Calculated properties

* tetragonal Pd5CdSe (space group P4/mmm, no. 123): PET-MAD-S 1.6 (machine-learned potential) mean atomic volume 16 Å³/atom
* trigonal La3TeS2 (space group P-3m1, no. 164): PET-OMat-S (machine-learned potential) mean atomic volume 28 Å³/atom
* monoclinic Na3Ag2AuF6 (space group C2/m, no. 12): r2SCAN meta-GGA mean atomic volume 15 Å³/atom
* orthorhombic MgCu2SiSe4 (space group Pmn21, no. 31), [010] axis strained uniaxially by -1.2%: MACE-MPA-0 (machine-learned potential) mean atomic volume 23 Å³/atom; vs observed: unstrained MgCu2SiSe4 (Pmn21): volume = 21.98 Å³/atom (293 K, diffraction)
* zinc-blende beryllium telluride: MACE-MPA-0 (machine-learned potential) mean atomic volume 23 Å³/atom
* orthorhombic Sc2Se2Te (space group Immm, no. 71): GAM mean atomic volume 29 Å³/atom
* C49-titanium disilicide: r2SCAN meta-GGA mean atomic volume 14 Å³/atom; vs observed: TiSi2 (Fddd): volume = 14.14 Å³/atom (diffraction)
* rhombohedral MgCdO2 (space group R3m, no. 160): r2SCAN meta-GGA mean atomic volume 14 Å³/atom
* orthorhombic Ta4ZrNbW2Co4 (space group Amm2, no. 38): r²SCAN+SOC mean atomic volume 15 Å³/atom
* trigonal Cd5HgS4Se2 (space group P-3m1, no. 164): r²SCAN+SOC mean atomic volume 21 Å³/atom
* tetragonal SrHgIn2Ge (space group I4mm, no. 107), (110) plane strained biaxially by -2.4%: rev-vdW-DF2 mean atomic volume 27 Å³/atom
* hexagonal Sc3NiGa3Si2 (space group P-62m, no. 189): WC mean atomic volume 16 Å³/atom